When ZrWSSe3 (space group #156) is calculated with MACE-MPA-0 (machine-learned potential) (remark: doubtful: it includes the strain energy of another functional's geometry), the formation energy from the elements is -0.85 eV per atom.
When ReSSe (space group #187) is calculated with PET-OMat-S (machine-learned potential) (remark: doubtful: it includes the strain energy of another functional's geometry), the formation energy from the elements is -0.16 eV per atom.
We ran DFT (PBEsol) on the Co-Fe compound CoFe (space group #166) and found that its formation energy from the elements is 0.07 eV per atom.
When the Cr-Mn-Zn compound CrMn3Zn4 (space group #123) is calculated with DFT (PBE) (remark: not the ground state; doubtful: it includes the strain energy of another functional's geometry), the formation energy from the elements is 0.09 eV per atom.
When Nb2O5 (niobium oxide) (space group #65) is calculated with DFT (PBEsol), the formation energy from the elements is -2.75 eV per atom. Measurements on Nb2O5 (phase not stated) find a formation enthalpy of -1901.6 kJ/mol (298 K).
When TaMoS4 (tantalum molybdenum sulfide) (space group #187) is calculated with rVV10, the formation energy from the elements is -1.04 eV per atom.
When RuO2 (ruthenium oxide) (space group #141) is calculated with DFT (PBE) (remark: doubtful: it includes the strain energy of another functional's geometry), the formation energy from the elements is -0.84 eV per atom. Measurements on RuO2 (P42/mnm) find a formation enthalpy of -1.0523 eV/atom (298 K).
When 2H delafossite InCuO2 is calculated with DFT (PBEsol), the formation energy from the elements is -1.19 eV per atom.
When In2AsF (space group #129) is calculated with DFT (PBEsol), the formation energy from the elements is -0.79 eV per atom.
When Ca2SiO4 (space group P21/c) is calculated with DFT (PBEsol), the formation energy from the elements is -3.14 eV per atom. Measurements on it find a formation enthalpy of -2307.5 kJ/mol (β).
When Sc4AlN5 (scandium aluminum nitride) (space group #166) is calculated with DFT (PBEsol), the formation energy from the elements is -1.91 eV per atom.
When Pb2TiNbO6 (lead titanium niobium oxide) (space group #123) is calculated with rVV10 (remark: doubtful: it includes the strain energy of another functional's geometry), the formation energy from the elements is -2.36 eV per atom.
We ran MACE-MPA-0 (machine-learned potential) on D023 Al3Zr and found that its formation energy from the elements is -0.48 eV per atom. In the lab, it shows a formation enthalpy of -206 kJ/mol (at 298 K, by solution calorimetry).
When the Pt-Zn-Sn compound PtZnSn2 (space group #164) is calculated with PET-OMAD-S (machine-learned potential), the formation energy from the elements is -0.36 eV per atom.
When LuPO4 (space group #14) is calculated with DFT (PBEsol), the formation energy from the elements is -3.04 eV per atom. Measurements on LuPO4 (I41/amd) find a formation enthalpy of -1956 kJ/mol (powder, 298.15 K, oxide-melt solution calorimetry).
When Ti2Ba2O5S (space group #25) is calculated with WC (remark: doubtful: it includes the strain energy of another functional's geometry), the formation energy from the elements is -2.77 eV per atom.